DFT results

formula & symmetry & case & functional & remark & result \\
\hline
Cs2K4TlP3 & P1 & - & HSE06 & - & theoretical direct gap E$_{g}$^dir 1.34 eV \\
CrSeCl & No. 164 & - & r2SCAN+rVV10 & - & maximum atomic magnetic moment μ$_{max}$ 2.94 μ_B; spontaneous magnetization 0.55 T; E(lowest non-FM order) − E(FM) 0.1 meV per magnetic atom \\
BaNi$_{2}$V$_{2}$O$_{8}$ & No. 148 & pH: 8 & a Pourbaix diagram (r2SCAN, with tabulated energies of ions and oxides) & - & ΔG$_{pbx}$ (pH 8, 0.9 V) 0.01 eV per atom; mole fraction of constituent elements other than O and H leached or evolved as gas at 0.9 V, pH 8 20 %; V(O-containing solid products)/V(parent) at pH 8, E = 0.9 V 0.8 \\
BaFe$_{4}$O$_{7}$ & No. 149 & - & r²SCAN & - & density ρ 4.98 g/cm3; cohesive energy of the solid 5.35 eV per atom \\
RbMnSe$_{2}$ & No. 119 & - & r2SCAN+rVV10 & - & average volume per atom 27.7 Å^3/atom \\
ErMgF$_{5}$ & No. 11 & - & r²SCAN & 4f levels left out & theoretical direct gap E$_{g}$^dir 8.07 eV \\
CaEuNH & P63mc & - & BEEF-vdW & - & average volume per atom 17.2 Å^3/atom \\
TlSe-type InGaTe2 & I4/mcm & - & r2SCAN+rVV10 & - & density ρ 6.12 g/cm3; energy relative to competing phases 79 meV atom⁻¹; cohesive energy of the solid 3.02 eV per atom; DOS at the Fermi level 0.05 per eV per atom \\
Ba3Eu2O5Br & Pmmm & - & r2SCAN+rVV10 & - & average volume per atom 22.2 Å^3/atom \\
Mn2OI2 & I4/mmm & - & HSE06 & - & theoretical direct gap E$_{g}$^dir 3.49 eV; density ρ 4.53 g/cm3 \\
half-Heusler LiAlSi & - & - & r2SCAN+rVV10 & - & magnetic moment 0.00 μB per atom \\
LaSbTeO$_{6}$ & No. 182 & - & HSE06 & - & theoretical direct gap E$_{g}$^dir 3.60 eV \\